First-principles data

crystal, symmetry, case, theory, remark, result, experiment
Ti3MoC3N, R3m, -, GGA-PBEsol, -, ΔEf -0.99 eV atom⁻¹, -
rhombohedral TiRhCoGe, "R3m, no. 160", (0001) in-plane biaxial strain of -0.8%, GGA-PBEsol, -, ε⊥ (normal to the (0001) plane) 0.720 %, -
monoclinic Sr3SnGe5P6, "Cm, no. 8", -, HSE, -, calculated band-gap energy 0.28 eV, -
WIrO4, Cmmm, -1% biaxial strain in the (100) plane, r²SCAN, -, a 6.586 Å; b 6.638 Å; lattice parameter c 3.013 Å; density 11.10 g cm⁻³; mean nearest-neighbour (NN) spacing 1.963 Å; smallest first-neighbour distance of tungsten 1.925 Å, -
orthorhombic Zr3N4, -, -, HSE, -, calculated band-gap energy 2.00 eV, band gap 1.8 eV (optical absorption)
monoclinic Al8AsP3Sb4, "C2, no. 5", -, GGA-PBEsol, doubtful, electron band mass 0.32 m0, -
orthorhombic Sc2TaNbO8, "Pnc2, no. 30", under 16 GPa, GGA-PBEsol, -, electron band mass 1.08 m0, -
orthorhombic LaVO3, "Imma, no. 74", -, PBEsol+DMFT, -, largest persistent d-electron local moment in the paramagnet 1.795 μ_B; instantaneous d-shell moment (maximum over sites) 2.100 μ_B, -